DFT results

We ran rVV10 on C<sub>17</sub>H<sub>15</sub>NO<sub>4</sub> (#1) (pressurized to 1.5 GPa) (remark: doubtful: the cell isn't fully relaxed) and found that its average volume per atom is 8.6 Å³/atom. In experiments on C17H15NO4 (P1) at ambient pressure, the volume is 10.02 Å³/atom (293 K, diffraction).

When TiCoSi (#189) (-4.5% (10-10) biaxial strain) is calculated with r2SCAN, the average volume per atom is 12.1 Å³/atom.

We ran LDA on Ca2Cu2PAs (P-6m2) and found that its average volume per atom is 17.9 Å³/atom.

When C<sub>16</sub>H<sub>6</sub>Cl<sub>2</sub>N<sub>4</sub> (#14) (pressurized to 6 GPa) is calculated with HSE06+D3(BJ), the average volume per atom is 9.0 Å³/atom. Experiment gives C16H6Cl2N4 (P21/c) at ambient pressure a volume of 11.69 Å³/atom (296 K, diffraction).

We ran r2SCAN on Mn<sub>2</sub>CoGe (#216) and found that its average volume per atom is 13.2 Å³/atom.

We ran PET-OMat-S (machine-learned potential) on Pb<sub>2</sub>H<sub>3</sub>Br (#164) and found that its average volume per atom is 18.0 Å³/atom.

We ran HSE06+D3 on ScSb3Se4TeS (Pm) (at 3 GPa) and found that its average volume per atom is 25.1 Å³/atom.

We ran PET-MAD-S 1.6+D3(BJ) (machine-learned potential) on orthorhombic InVO<sub>4</sub> (pressurized to 15 GPa) and found that its average volume per atom is 10.7 Å³/atom. Measurements on InVO4 (Cmcm) at ambient pressure find a volume of 13.53 Å³/atom (diffraction).

When Zn<sub>4</sub>SSe<sub>2</sub>Te (#25) (pressurized to 2 GPa) is calculated with PET-MAD-S 1.6+D3(BJ) (machine-learned potential), the average volume per atom is 22.1 Å³/atom.

When wurtzite MgSe (P63mc) (-0.75% uniaxial strain along [11-20]) is calculated with HSE06, the average volume per atom is 26.2 Å³/atom.

When C2H6N10O2 (P-1) (-1% biaxial strain in the (001) plane) is calculated with HSE06+D3, the average volume per atom is 8.9 Å³/atom. In experiments on unstrained C2H6N10O2 (P-1), the volume is 8.77 Å³/atom (298 K, diffraction).

We ran PBEsol on Ti<sub>2</sub>CuAl (#11) (-2.4% uniaxial strain parallel to [100]) and found that its average volume per atom is 14.8 Å³/atom.